First-principles data

At the WC level, Co2Rh in I4/mcm shows a density of states within about 0.2 eV of the Fermi level of 1.228 states/eV per atom, a spin polarisation near the Fermi level of -35.42 % and a largest spin moment on one atom of 1.776 μB.

According to DFT-PBE, trigonal Al2InN3 in P-3m1, no. 164 has a volume of 9.9 Å³ per atom.

At the LDA (VWN) level, rhombohedral La2GeCl2 in R-3m, no. 166 shows a hole mass (harmonic mean over directions) of 0.811 m_e.

According to DFT-PBE, orthorhombic ordered Cd0.5Zn0.5Te in Pmm2, no. 25 ((001) in-plane biaxial strain of +1%) has a volume of 33.0 Å³ per atom.

According to DFT-PBE, tetragonal MgZrO3 in I4/mcm, no. 140 has a density of 4.286 g/cm³, a mean distance to the nearest neighbour of 2.122 Å, a lattice constant a of 5.622 Å, a lattice constant c of 8.018 Å and a mean distance from the Zr site to its 6 nearest neighbours of 2.077 Å.

At the DFT-PBE level, rhombohedral ZrMoC2 in R-3m, no. 166 (under uniaxial strain of -3.6% in the [0001] direction) shows a volume of 11.3 Å³ per atom.

According to DFT-PBE, rhombohedral AuAlS2 in R3m, no. 160 has a density of states within about 0.2 eV of the Fermi level of 0.141 states/eV per atom.

At the WC level, Hf3ZrSe8 in Cmmm (remark: doubtful: it includes the strain energy of another functional's geometry) shows an energy of formation of -1.02 eV per atom.

According to DFT-HSE06, trigonal ordered In0.5Ga0.5As in P3m1, no. 156 has a theoretical band gap of 0.41 eV. When In0.5Ga0.5As (alloy, F-43m) is measured, the band gap is 0.72 eV (polycrystal, 300 K, direct, n = 5e16 to 2.5e18 cm-3, photoconductivity).

According to DFT-PBE, NaLaZr2O6 in I-42m (+3% biaxial strain in the (001) plane) (remark: doubtful) has a mean electron mass of 1.70 electron masses.

At the DFT-PBEsol level, cubic Mg4VN4 in P-43m, no. 215 ((110) in-plane biaxial strain of +1.2%) shows a density of states within about 0.2 eV of the Fermi level of 0.337 states/eV per atom, a spin polarisation near the Fermi level of 99.42 %, a largest spin moment on one atom of 0.984 μB, an energy relative to the unstrained cell of 2.697 meV/atom and a mean in-plane stress, positive in tension of 3.039 GPa.

At the DFT-HSE06 level, monoclinic InSbSeTe2 in Cm, no. 8 (lattice parameters set to BiSbSeTe2 values) (remark: doubtful: the step to a band edge, which was taken from another method's bands, may not hold here) shows a theoretical band gap of 0.31 eV.

At the PET-OMAD-S (machine-learned potential) level, B1 KF shows a longitudinal speed of sound in a polycrystal of 4.628 km/s, a transverse speed of sound in a polycrystal of 2.636 km/s and an elastic Debye temperature of 328.6 K. In experiments on KF (Fm-3m), the longitudinal speed of sound is 4.651 km/s (rock salt, 298 K, Hill average of single-crystal constants, ultrasonic pulse), the transverse speed of sound is 2.609 km/s (rock salt, 298 K, Hill average of single-crystal constants, ultrasonic pulse) and the Debye temperature is 332.8 K (NaCl structure, 0 K, from elastic constants, low-temperature limit).

At the AM05 level, trigonal MgCdZnSe3 in P3m1, no. 156 (remark: doubtful: it includes the strain energy of another functional's geometry) shows an energy of formation of -0.78 eV per atom.

According to MACE-MPA-0 (machine-learned potential), tetragonal BaCoFeAs2 in I-4m2, no. 119 has an energy of formation of -0.58 eV per atom.

At the DFT-r2SCAN level, a nanosheet of ordered GeS1.5Se0.5 shows a mean distance to the nearest neighbour of 2.427 Å, a height between the outermost atoms of 2.899 Å, a lattice constant a of 3.466 Å, a lattice constant b of 5.993 Å and a mean distance from the Ge site to its 6 nearest neighbours of 2.445 Å.

According to DFT-PBEsol, half-Heusler TiPtGe in F-43m has a mean electron mass of 0.54 electron masses.

According to DFT-PBEsol, orthorhombic LaLuO3 (under uniaxial strain of +3% in the [001] direction) has a volume of 14.6 Å³ per atom.

According to PET-OMAD-S (machine-learned potential), W2CAl in R-3m has a volume of 13.1 Å³ per atom.

According to PBE0@PBE, orthorhombic ordered Ge0.75Si0.25O2 in Immm, no. 71 has a theoretical band gap of 4.93 eV.

At the DFT-PBE level, orthorhombic Ba2CdGeO5 in Pmm2, no. 25 (12 GPa) shows a density of states within about 0.2 eV of the Fermi level of 0.157 states/eV per atom.

According to r2SCAN+D3(BJ), cubic BiS2 in Pa-3, no. 205 has an energy of formation of -0.09 eV per atom.

At the EAM (force field) level, FeCoPd in P3m1 shows a lowest optical phonon at the zone centre (negative if imaginary) of 87.37 cm⁻¹.

At the DFT-PBEsol level, YRu2Si2 in I4/mmm (at 4 GPa) shows a lattice constant a of 4.108 Å, a lattice constant c of 9.418 Å, a density of 7.256 g/cm³, a mean distance to the nearest neighbour of 2.499 Å, a shortest distance from Si to its first shell of neighbours of 2.343 Å and a longest distance from Si to its first shell of neighbours of 2.454 Å. In the lab, YRu2Si2 (ThCr2Si2-type body-centered tetragonal, I4/mmm) at ambient pressure shows a = 4.158, c = 9.546 Å (quoted experimental structure).